Calculated properties

- Zn6PbS6Se (space group R3m): WC mean atomic volume 21.7 A^3/atom
- Mg2CdO3 (space group P-3m1): PET-OMat-S (machine-learned potential) directionally averaged lattice thermal conductivity κL at 300 K 7.566 W/m·K, lattice thermal conductivity κ⊥ (normal to c) at 300 K 8.363 W/m·K, c-axis lattice thermal conductivity at 300 K 5.972 W/m·K, isotopically pure lattice thermal conductivity κ_pure at 300 K, averaged over x, y and z 7.759 W/m·K
- HfVN2 (space group Pmmn), on the lattice of HfTiN2: r2SCAN+SOC calculated E_gap 0.00 eV
- layered hexagonal MgMoN2, +2% uniaxial strain along [0001]: PBEsol mean atomic volume 9.7 A^3/atom [experiment: unstrained MgMoN2 (P63/mmc): volume 9.68 Å³/atom (298 K, diffraction)]
- AsAuGe (space group R3m, #160), on the lattice of AuSiAs: HSE06 calculated E_gap 0.85 eV
- P4RuSi4 (space group P1, #1): r²SCAN (remark: without LO-TO splitting) highest-frequency Γ mode without LO–TO splitting 524 cm⁻¹
- CdHgMgTe3 (space group Imm2, #44): r²SCAN mean atomic volume 34.8 A^3/atom
- CuIr2Zn (space group P4mm, #99): OFR2 mean density of states in a window of roughly ±0.2 eV centred on EF 0.722 states/eV per atom, average Fermi velocity 3.610 10⁵ m/s